First-principles data

According to DFT-PBEsol, HfZr4N5 (hafnium zirconium nitride) in R-3m has a net magnetization of 0.0 μ_B/atom.

At the r2SCAN+rVV10 level, BiInSe3 (bismuth indium selenide) in P21/m shows a net magnetization of 0.0 μ_B/atom.

At the r2SCAN+rVV10 level, Sc3BO6 in Cmc21 shows a net magnetization of 0.0 μ_B/atom.

At the r2SCAN+U level, σ-dinickel diphosphate shows a net magnetization of 0.0 μ_B/atom.

According to r2SCAN+U, Fe2AlO4 spinel in Fd-3m has a net magnetization of 0.0 μ_B/atom.

According to DFT-r2SCAN, As4S10 in R3c has a net magnetization of 0.0 μ_B/atom.

Experimentally, Ba2NiOsO6 (P-3m1) has a saturation moment per atom of 0.071 μB (powder, 5 K, SQUID isothermal magnetization). According to DFT-r2SCAN, Ba2NiOsO6 in P-3m1 (remark: the magnetic order is undecided) has a net magnetization of 0.3 μ_B/atom.

At the r2SCAN+U level, Fe7Si4O16 in P21/c shows a net magnetization of 0.0 μ_B/atom.